Simulation summary

Calculations on a neutral interstitial F atom (F_i) in IrO6RuSr (P312) (27-atom cell) with DFT (r2SCAN) (remark: doubtful) yield a calculated widest gap near the Fermi level of 0.222 eV and a calculated gap between filled and empty levels of 0.000 eV.
With PET-OMat-S+D3(BJ) (machine-learned potential), we obtain for an ultrathin sheet of SbSe2 (C2/m) (2 layers) a cleavage energy of 0.52 J/m2.
Experimentally, CdO (Fm-3m) has a formation enthalpy of -254.6 kJ/mol (298 K). Calculations on monteponite (CdO) with MACE-MPA-0 (machine-learned potential) (remark: doubtful: it includes the strain energy of another functional's geometry) yield a formation energy of -1.15 eV/atom.
In the lab, undoped MgCu2SiS4 (Pmn21) shows a band gap of 3.2 eV (powder, UV/Vis/NIR diffuse reflectance). With DD-r²SCANH, we obtain for Hf substituting for Mg in MgCu2SiS4 (Pmn21) (1 in 4) a calculated widest gap near the Fermi level of 2.103 eV and a calculated gap between filled and empty levels of 1.118 eV.
Calculations on ordered Sn0.6Si0.1Ge0.3 (Imm2) with N12 (remark: doubtful: it includes the strain energy of another functional's geometry) yield a formation energy of 0.08 eV/atom.
With hybrid DFT (HSE06), we obtain for a substitutional Cu impurity at the Ti site (Cu_Ti) in SnTi3 (Pm-3m) (1 in 24) a substitution energy of 0.36 eV.
With DFT (PBEsol), we obtain for a neutral Ga vacancy (site 1 of 2) in ScGa3Al2N6 (P-4m2) (48-atom cell) (remark: doubtful: the cell, or its vacuum, may be too small for this result) a net spin moment of the cell of 1 μB and a largest spin moment on one atom of 0.366 μB.
With DFT (r2SCAN), we obtain for a substitutional Fe impurity at the Ga site (Fe_Ga) in GaGeNi2O6 (R3) (1 in 4) a lattice constant a of 4.937 Å, a lattice constant c of 13.38 Å, a mean distance from the doped site to its 6 nearest neighbours of 2.035 Å and a change in volume per atom of 0.395 %.
Calculations on a substitutional Au impurity at the Hg site (Au_Hg) in ordered Cd0.5Hg0.5Se0.25Te0.75 (Pmm2) (1 in 8) with DFT (PBEsol) yield a substitution energy of 0.77 eV.
With DFT (PBEsol), we obtain for a neutral interstitial O atom (O_i) in BiC2Hf4Sn (P-6m2) (32-atom cell, from the pure elements) a formation energy of -2.34 eV.
With DFT (r2SCAN), we obtain for the (11-20) CuRh3 surface (R-3m) (8.0 Å film) a surface energy of 2.42 J/m2.
Calculations on Ba2Bi2SY2 (I4/mmm) with PET-OMat-S (machine-learned potential) yield a lowest optical phonon at the zone centre (negative if imaginary) of 41.95 cm⁻¹.
With r²SCAN+D3(BJ), we obtain for W2MoSe4Te2 (Cm) a volume of 22.2 Å³/atom.
With r²SCAN+SOC, we obtain for the (1 0 0) AuBi2Sn surface (Pmmn) (3.9 Å film) a calculated band gap of 0.00 eV.
With DFT (r2SCAN), we obtain for a substitutional Au impurity at the Co site (Au_Co) in Co4FeHf (F-43m) (1 in 16) a density of states within about 0.4 eV of the Fermi level of 0.920 states/eV per atom, a spin polarisation near the Fermi level of -56.29 %, a net spin moment of the cell of 34.11 μB and a largest spin moment on one atom of 3.139 μB.
With r²SCAN+rVV10, we obtain for a substitutional Cu impurity at the Si site (Cu_Si) in D03 Mn3Si (1 in 8) (remark: doubtful: the cells may be in different spin or electronic states, so their differences needn't come from the stated change) a density of states within about 0.4 eV of the Fermi level of 0.670 states/eV per atom, a spin polarisation near the Fermi level of -22.89 %, a net spin moment of the cell of 69.48 μB and a largest spin moment on one atom of 3.274 μB.
Calculations on a neutral missing Si atom (v_Si) (site 4 of 8) in Hf2NbSi8Ti (Pm) (24-atom cell) with DFT (r2SCAN) yield a density of states within about 0.4 eV of the Fermi level of 0.285 states/eV per atom.
With hybrid DFT (HSE06), we obtain for the (0 1 0) FO3SeY surface (P2_1/m) (3.5 Å film) a mean distance to the nearest neighbour of 1.867 Å, a distance between the film's outermost nuclei of 2.483 Å and a shortest distance between two atoms of 1.698 Å.
Calculations on a neutral missing Hf atom (v_Hf) (4-fold site) in Hf2NbO8Sc (I-4) (24-atom cell) with r²SCAN+D3(BJ)-ATM yield a net spin moment of the cell of 4 μB and a largest spin moment on one atom of 0.792 μB.
With hybrid DFT (HSE06), we obtain for a neutral missing S atom (v_S) (next to 6 Ti) in ordered Zr0.5Ti1.5CS (P3m1) (32-atom cell) a density of states within about 0.4 eV of the Fermi level of 0.272 states/eV per atom.
Calculations on the (1 0 0) AcBrO surface (P4/nmm) (6.4 Å film) with HSE12 yield a calculated band gap of 4.62 eV.
With hybrid DFT (HSE06), we obtain for the (10-11) surface of La4ZnAl2 (R-3m) (8.9 Å film) a calculated band gap of 0.00 eV.
Calculations on a substitutional Se impurity at the Te site (Se_Te) (site 3 of 4) in Bi4GeTe7 (P-3m1) (14.3% Se) with DD-PBE0+SOC yield a calculated gap between filled and empty levels of 0.131 eV.
With DFT-LDA, we obtain for a neutral missing Al atom (v_Al) (site 3 of 6) in Al6As6GaP (R3m) (42-atom cell, from the pure elements) (remark: doubtful: it includes the strain energy of another functional's geometry) a formation energy of 4.30 eV.
Calculations on a substitutional Cu impurity at the Mg site (Cu_Mg) in MgMnO6Sc2 (R-3) (1 in 4) with r²SCAN+rVV10 (remark: doubtful) yield a net spin moment of the cell of 11 μB and a largest spin moment on one atom of 2.650 μB.
With hybrid DFT (HSE06), we obtain for a (110)-oriented film of CuScSe2 (about 11 Å thick (on the ordered crystal's own axes), with S for the outermost Se) a calculated smallest direct gap of 2.161 eV.
With DFT-LDA, we obtain for Zn substituting for Ga in GaB4As5 (Cm) (1 in 5) (remark: doubtful: the moment doesn't fit the electron count, so bands are partly filled on this k-mesh) a net spin moment of the cell of 0.596 μB and a largest spin moment on one atom of 0.132 μB.
Calculations on At8Cd3Sn (Pm) with DD-r²SCANH yield a calculated band gap of 1.85 eV.
With hybrid DFT (HSE06), we obtain for a neutral Ga vacancy in CuGaCl2I2 (P1) (36-atom cell) a calculated widest gap near the Fermi level of 1.570 eV, a net spin moment of the cell of 1 μB and a largest spin moment on one atom of 0.400 μB.
Calculations on the (110) surface of Ti2Nb2CN3 (P4/mmm) (10.8 Å film) with hybrid DFT (HSE06) yield a work function of 2.96 eV.
Calculations on a substitutional Mn impurity at the Fe site (Mn_Fe) in Al2FeRh3 (P4/mmm) (1 in 4) with hybrid DFT (HSE06) yield a density of states within about 0.4 eV of the Fermi level of 0.168 states/eV per atom, a spin polarisation near the Fermi level of -2.68 %, a net spin moment of the cell of 19.19 μB and a largest spin moment on one atom of 4.262 μB.
Calculations on Ga2HfZn (P4/mmm) with DFT (PBEsol) yield a bulk modulus of 118 GPa.